First-principles data

Calculations on Na3O6SbSr2 (No. 12) with r2SCAN yield a volume of 14.5 Å³/atom.
Calculations on the (101) surface of W5Si3 (I4/mcm) with r2SCAN yield a work function of 4.66 eV.
Calculations on Mn7Zr6 (No. 12) with r2SCAN yield an elongation of the equilibrium shape of 1.01, a flatness of the equilibrium shape of 1.02, a mean surface energy of the equilibrium shape of 1.802 J/m², a formation energy of a 5 nm particle of 0.149 eV per atom and a sphericity of the equilibrium shape of 0.97.
With r2SCAN, we obtain for RhSn2 (No. 225) a volume of 21.4 Å³/atom. Measurements on RhSn2 (I4/mcm) find a volume of 19.37 Å³/atom (diffraction).
Calculations on the (11-26) surface of PbMgO3 (R3c) with r2SCAN (remark: may be polar) yield a surface energy of 1.41 J/m2.
Calculations on the Tc4Ti3U(010) surface (No. 47) with r2SCAN yield a surface energy of 2.24 J/m2.
Calculations on Co17Zr2 (No. 166) with r2SCAN yield a magnetic moment of 1.45 μB/atom.
With band alignment in G0W0 (on r²SCAN's bands), we obtain for the (001) surface of CaZnF4 (I41/a) an ionisation energy by G0W0 at the most stable face of 11.78 eV and an electron affinity by G0W0 at the most stable face of 1.79 eV.
Calculations on the (01-12) surface of Sr3ZnNb2O9 (P-3m1) with r2SCAN yield a surface energy of 1.02 J/m2.
With r2SCAN, we obtain for the BiPd6Tm(331) surface (No. 225) a surface energy of 1.40 J/m2.
With r²SCAN+rVV10, we obtain for HgCdTeSe (R3m) a bulk modulus of 48 GPa.
With PBEsol+U+V (U and V by linear response), we obtain for CaCoO8P2Sr (No. 2) (element: Co) a largest moment of an atom by PBEsol+U+V of 2.57 μB.